First-principles data

- cubic Mo3IrN (Pm-3m): PET-OMat-S (machine-learned potential) enthalpy of formation -0.27 eV atom⁻¹
- monoclinic La2AsSe (C2/c): DFT (PBEsol) density of states within about 0.4 eV of the Fermi energy 0.422 states/eV per atom, total energy with respect to the Pmmn-ordered phase -4.142 meV/atom
- Cu2InAlS2Se2 (P1), at 1.5 GPa: HSE06 hybrid DFT longest Al–neighbour distance in the first coordination sphere 2.391 Å, dilatation ΔV/V -1.677 %
- triclinic C7H6ClNO2 (P-1): r2SCAN meta-GGA (remark: doubtful) directional harmonic mean hole mass ⟨1/m_h*⟩⁻¹ 4.135 mₑ
- triclinic C16H10HgN4O2 (P-1): HSE06+D3(BJ) calculated electronic band gap 2.75 eV
- monoclinic Zr4AsSe5 (C2/m), +2.4% (001) biaxial strain: HSE06 hybrid DFT density of states within about 0.2 eV of the Fermi energy 0.326 states/eV per atom, ΔE vs. the undeformed cell 12.67 meV/atom, mean in-plane normal stress in the tension-positive convention 3.450 GPa
- spinel CdAl2O4 (Fd-3m), at 4 gigapascals: DFT (PBEsol) isotropic Poisson ratio (VRH) 0.349, speed of sound (longitudinal, polycrystalline) 7.486 km/s, polycrystalline shear wave velocity 3.605 km/s, θ_D^el 553.7 K
- orthorhombic Ge3Si2 (Imma): DFT (PBEsol) calculated direct gap E_g,dir 0.356 eV
- tetragonal Ba2YAgO4 (P4/mmm): HSEsol calculated direct gap E_g,dir 3.244 eV
- tetragonal Fe4Ni (I4/m): r2SCAN meta-GGA magnetic moment per atom 2.34 μ_B/atom [measured: Fe0.8Ni0.2 (alloy): saturation moment per atom 2.22 μB]
- La8Y2Sb2SeS3 (C2/m): r²SCAN+SOC (remark: doubtful: it includes the strain energy of another functional's geometry) enthalpy of formation -1.31 eV atom⁻¹
- PbWO4 (I41/amd): DFT (PBEsol) (remark: without LO-TO splitting) highest Γ-point phonon frequency 935 cm⁻¹ [measured: PbWO4 (scheelite, I41/a): highest zone-centre phonon 906 cm⁻¹ (300 K, Raman scattering)]
- BiSb3SeTe5, two-dimensional structure: DFT-LDA (remark: doubtful) conduction band minimum below the vacuum level 4.67 eV
- orthorhombic Fe5Al3 (Immm): PBEsol+DMFT largest long-lived d-shell local moment in the paramagnetic state 2.065 μB, instantaneous d-shell moment (maximum over sites) 2.442 μB
- Sr2HgAsSb (Cmc21), -0.5% biaxial strain in the (001) plane: HSE06 hybrid DFT mean atomic volume 31.1 Å3/atom
- monoclinic Zr4Te5S (C2/m): DFT (PBEsol) mean atomic volume 25.3 Å3/atom
- hexagonal MnTe (P63/mmc): DFT (PBEsol) (remark: not the ground state) mean distance to the closest neighbouring atom 2.767 Å, lattice parameter a 4.124 Å, mean Te-site bond distance (CN = 8) 2.997 Å [measured: a = 4.116, c = 6.661 Å (polycrystal, 4 K, neutron powder diffraction)]
- monoclinic C6Br3Cl3 (C2/c): r²SCAN+D3(BJ) enthalpy of formation -0.06 eV atom⁻¹
- rhombohedral CdLa2MnO6 (R-3): DFT (PBEsol) enthalpy of formation -2.54 eV atom⁻¹
- V3Ni (Pm-3n), +1.2% biaxial strain in the (001) plane: DFT (PBEsol) mean atomic volume 12.5 Å3/atom
- Hf2Sn2S5Se3 (P3m1): PET-OMat-S+D3(BJ) (machine-learned potential) enthalpy of formation -1.01 eV atom⁻¹
- Mn3Si (P63/mmc): r2SCAN meta-GGA (remark: not the ground state) calculated electronic band gap 0.00 eV [measured: Mn3Si (Fm-3m): band gap 0 eV (metallic, no gap)]
- CoPt3 (Pm-3m), +1.5% uniaxial strain along [110]: BEEF-vdW largest local magnetic moment (spin contribution) 2.047 μB, applied uniaxial stress (σ > 0 for tension) 3.126 GPa [measured: unstrained CoPt3 (Pm-3m): ordered moment 1.64 μB (for Co, polarized neutron diffraction)]
- Mo2Ru (P-3m1): r2SCAN meta-GGA density of states within about 0.2 eV of the Fermi energy 1.135 states/eV per atom, shear modulus (VRH average) 77.37 GPa, VRH Young's modulus 212.5 GPa, single-crystal elastic constant C11 404.6 GPa, single-crystal elastic constant C12 263.4 GPa, single-crystal elastic constant C13 186.5 GPa
- τ-MnAl (P4/mmm): TPSS mean atomic volume 13.0 Å3/atom
- monoclinic Y4Co2Sn5 (C2/m), -1% (010) biaxial strain: r2SCAN meta-GGA density of states within about 0.4 eV of the Fermi energy 0.586 states/eV per atom, ΔE vs. the undeformed cell 2.184 meV/atom, mean in-plane normal stress in the tension-positive convention -1.569 GPa
- hexagonal MoAl3 (P63/mmc): DFT (PBEsol) mean atomic volume 14.9 Å3/atom [measured: MoAl3 (Cm): volume 15.11 Å³/atom (diffraction)]
- trigonal Sn4SSe6Te (P3m1), ε_[11-20] = +1.5%, uniaxial: HISS calculated electronic band gap 0.00 eV
- MnWCr4 (Pmma): TM calculated electronic band gap 0.00 eV
- trigonal ScHf3C2S2 (P3m1): MS2 density of states within about 0.2 eV of the Fermi energy 0.316 states/eV per atom
- trigonal Sn3Br4I2 (P-3m1), +2% biaxial (0001) strain at constant perpendicular cell length: r²SCAN+rVV10 calculated direct gap E_g,dir 2.165 eV
- orthorhombic Lu2IrCrO8 (Cmmm): PET-OMat-S (machine-learned potential) (remark: without LO-TO splitting) highest Γ-point phonon frequency 732 cm⁻¹